Calculated properties

When BaNb2O6 (P21/c) is measured, the volume is 13.86 Å³/atom (diffraction). Within MACE-MPA-0 (machine-learned potential), BaNb2O6 in P4/mmm is found to have a volume per atom of 14.8 Å³ per atom.
HfZrTi2O8 in Pm (-1.5% uniaxial deformation along [010]) was studied in DFT-PBEsol, where its E_strain equals 1.655 meV per atom and its uniaxial stress σ (positive in tension) equals -3.147 GPa.
B20 CoSi in P213 (-1% uniaxial strain along [001]) was studied in GFN1-xTB (tight binding), where its volume per atom equals 11.4 Å³ per atom.
Within GLLB-SC, CaZn2P2 in P-3m1 (+0.75% (11-20) biaxial strain) is found to have a calculated min. direct gap of 1.629 eV.
Experiment gives Ni (Fm-3m) a = 3.52 Å (fcc, 298 K) and a density of 8.902 g/cm³ (99.95% pure). Within DFT-PBEsol, Ni is found to have a unit cell dimension a of 3.463 angstrom, a ρ of 9.387 g/cm^3, a mean nearest-neighbour (NN) spacing of 2.449 angstrom and a shortest Ni–X distance (X any atom) of 2.449 angstrom.
Within DFT-PBE, BaSrMn2O6 in P-6m2 (FM ordering) is found to have a largest local magnetic moment (spin contribution) of 2.807 Bohr magnetons.
SiGe5P8 in Pm was studied in hybrid DFT (HSE06), where its calculated electronic band gap equals 0.18 eV.
Measurements on InSb (F-43m) find a shear modulus of 22.1 GPa (isotropic average of measured elastic constants), a Young's modulus of 61.9 GPa (zincblende, isotropic polycrystal average), a C11 of 67.2 GPa (ZnS type, single crystal, adiabatic), a C12 of 36.7 GPa (ZnS type, single crystal, adiabatic), a C44 of 30.2 GPa (cubic ZnS structure) and a Poisson's ratio of 0.298 (isotropic average of measured elastic constants). Within DFT (r2SCAN), InSb is found to have a Voigt–Reuss–Hill shear modulus of 22.15 GPa, a Young's modulus E in the Hill approximation of 56.59 GPa, an elastic stiffness coefficient c11 of 62.14 GPa, an elastic stiffness coefficient c12 of 32.43 GPa, an elastic stiffness coefficient c44 of 28.96 GPa and a Hill-averaged Poisson ratio of 0.277.
Within DFT-PBEsol, Fe2PtCo in Pmmm is found to have a magnetic moment per atom of 1.81 μB per atom.
Experimentally, NiFe (P4/mmm) has a = 2.533, c = 3.582 Å (tetrataenite, tetraauricupride type, primitive tetragonal cell, Z=1). Experimentally, NiFe (tetrataenite, P4/mmm) has a density of 8.28 g/cm³. Within DFT-PBEsol, L10 NiFe is found to have a ρ of 8.822 g/cm^3, a mean nearest-neighbour (NN) spacing of 2.474 angstrom, a unit cell dimension a of 2.474 angstrom, a cell length c of 3.524 angstrom and a shortest Ni–X distance (X any atom) of 2.474 angstrom.
Within DFT-PBE, Nb2Mo2GeSi7 in P4mm is found to have an average DOS within approximately ±0.4 eV of the Fermi level of 0.269 states/eV per atom.
Within HSE06@PBE, Al6PAs3Sb2 in P3m1 (at 2 GPa) is found to have a calculated electronic band gap of 1.10 eV.
CoNi2Si6 in P-3m1 (+2.25% shear strain between [1-100] and [0001]) was studied in SevenNet-l3i5 (machine-learned potential), where its E_strain equals 0.515 meV per atom and its shear stress τ equals 0.569 GPa.
Ba3HfZr2O9 in Cmmm was studied in SevenNet-l3i5 (machine-learned potential), where its formation energy per atom equals -3.28 eV atom⁻¹.
In experiments on Pt (Fm-3m), the bulk modulus is 282.7 GPa (fcc, 298 K, derived from single-crystal elastic constants). Pt was studied in DFT-PBE, where its B0 equals 251 GPa.
Fe2CoMn in P4/mmm was studied in PET-OMat-S (machine-learned potential), where its softest optical mode frequency at q = 0 (negative if unstable) equals 188.4 cm⁻¹.